compound; symmetry; system; method; result; measured
SnSi₆; #160; on the lattice of GeSi6; PBE; near-Fermi-level density of states (DOS, window half-width ≈ 0.4 eV) 0.080 states/eV per atom; -
sinoite (disilicon dinitride oxide); -; -; PBEsol; "lattice parameter a 8.931 Å; unit cell dimension b 5.521 Å; unit-cell parameter c 4.868 Å; theoretical density 2.773 g cm⁻³; average nearest-neighbour interatomic distance 1.671 Å"; a = 8.872, b = 5.492, c = 4.849 Å (diffraction, on the paper's own axes), density 2.81 g/cm³ (orthorhombic, theoretical (full) density)